DFT results

Crystal, Symmetry, System, Functional, Remark, Calculated band gap [eV], experiment
CuAl₂, I4/mmm, -, N12-SX, -, 0.00, "CuAl2 (CuAl2 type, I4/mcm): band gap 0 eV (a metal, no gap)"
Zn₇Hf₆, R3̄m, -, DFT-PBEsol, -, 0.00, -
Ga₃CuSc₂, P3m1, -, AM05, -, 0.00, -
indium(II) telluride (InTe), Fm3̄m, uniaxial strain ∥ [111]: +2.4%, DFT-HSE06, -, 0.00, "unstrained InTe (I4/mcm): band gap 0.22 eV (polycrystal, optical absorption)"
SrPd6Bi, Cmmm, -, DFT-PBEsol, -, 0.00, -
calcium digermanide (CaGe₂), P4₂/mnm, -, DFT-r2SCAN, -, 0.00, -
Ga6P2BiSb3, P3m1, -, DFT (LDA), -, 0.00, -
selenious anhydride (SeO₂), Pmc2₁, "(100) biaxial strain, ε∥ = +1.5%, ε⊥ = 0", r²SCAN+D3(BJ), -, 4.11, -
Mo₂WS₆, -, "atomically thin sheet, in-plane strain: +1.5%, biaxial", DFT-HSE06, -, 1.80, -
Rb4CsH5, R-3m, -, DFT-r2SCAN, -, 3.04, -
InAgS, Ima2, same cell size and shape as AgAuS, HSE06+D3(BJ), -, 0.00, -
Cd₃STe₂, Imm2, -2% (001) biaxial strain, DD-RSH-CAM, -, 1.41, -
ordered HgSe₀.₈Te₀.₂, R3m, -1.5% (0001) biaxial strain, AM05, -, 0.00, -
ordered GaTa₀.₅Nb₀.₅O₄, Cmmm, pressurized to 6 GPa, vdW-DF-C09, -, 1.62, -
In₈Al₂P₈BiSb, Pm, -, HSE12, -, 0.81, -
ordered In₀.₅Al₀.₅P₀.₂₅As₀.₇₅, Cmm2, -, DFT-HSE06, -, 1.69, -
Pd4Mg3Al, P4/mmm, P4/mmm order with 33% unlike pairs, HSE12s, -, 0.00, -
MgLaFe2Sb2, P-3m1, -, DFT-PBEsol, -, 0.00, -
Cu₃Na₃P₂Se₂S₆, P1, -, B3LYP, -, 3.15, -
HP1-silicon(IV) sulfide, -, "[010], [100] shear strain component = +2.4%", N12-SX, -, 4.35, -
Pt₅Fe₃Mn₂, P4/mmm, same cell size and shape as Mn₂Fe₃Ni₅, DFT-PBEsol, doubtful, 0.00, -
GaAl5P5As, P3m1, -, DFT-r2SCAN, -, 1.58, -
C₂H₉N₁₁O₈, C2/c, pressurized to 0.5 GPa, HSE06+D3(BJ), -, 4.63, -
ordered NiZr₀.₅Ti₀.₅, C2/m, pressurized to 7.5 GPa, DFT-HSE06, -, 0.00, -
W2Se3Te, P3m1, -, DFT-HSE06, -, 1.29, -
RaIrPdSe6, P-6m2, -, DFT-HSE06, -, 0.00, -
Nb4Ga3, P6/mmm, -, DFT-HSE06, -, 0.00, -
C₁₈H₁₆O₂, P2₁/c, -, HSE06+D3(BJ), -, 3.57, -
scheelite scandium orthovanadate, -, -, DSH, -, 4.96, "ScVO4 (I41/amd): optical gap 3.49 eV (77 K, lowest band of the luminescence excitation spectrum)"
Sc₅S₆, C2/m, -, OFR2, -, 0.00, -
AlIn₂As₃, I4/mmm, -, DFT-r2SCAN, -, 0.00, -
Ti₂Zr₂Ge₃, C2/m, -, SOGGA11, -, 0.00, -